Simulation summary

Bi2ZnSe4 (space group C2/m) by HSE06 -> calculated band gap 1.5 eV
hexagonal Cs3W2Cl9 (space group P63/mmc) by HSE06 -> calculated band gap 3.2 eV
YFe2Br8 (space group Cm) by HSE06 -> calculated band gap 1.7 eV
LaNb2N4 (space group Cmcm) by HSE06 -> calculated band gap 0.0 eV
orthorhombic Ba2BiVO6 (space group Cmc21) by HSE06 -> calculated band gap 4.0 eV
Mg4MnTe4S (space group I-4) by HSE06 -> calculated band gap 3.2 eV
hexagonal WSe2 (space group P-6m2) by HSE06 -> calculated band gap 1.6 eV; vs experimental value: WSe2 (P-6m2): optical gap 1.65 eV (film, 1 layer, A exciton absorption peak)
RbVOCl4 (space group C2) by HSE06 -> calculated band gap 2.5 eV
Ba4Ta2O9 (space group P63/m) by HSE06 -> calculated band gap 5.6 eV
hexagonal InS (space group P63/mmc) by HSE06 -> calculated band gap 1.6 eV; vs experimental value: InS (orthorhombic, Pnnm): band gap 1.9 eV
FrPdH (space group Cmcm) by HSE06 -> calculated band gap 1.9 eV
orthorhombic BaPa2F11 (space group Ibam) by r²SCAN -> calculated band gap 0.0 eV
monoclinic Sr3Ce2UP6 (space group C2/m) by HSE06 -> calculated band gap 0.0 eV
monoclinic Ce3N2Te2 (space group C2/m) by HSE06 -> calculated band gap 1.2 eV
tetragonal CuPd2F6 (space group P42/mnm) by r²SCAN+U -> calculated band gap 1.4 eV
monoclinic SrGeSe3 (space group P21/c) by HSE06 -> calculated band gap 1.3 eV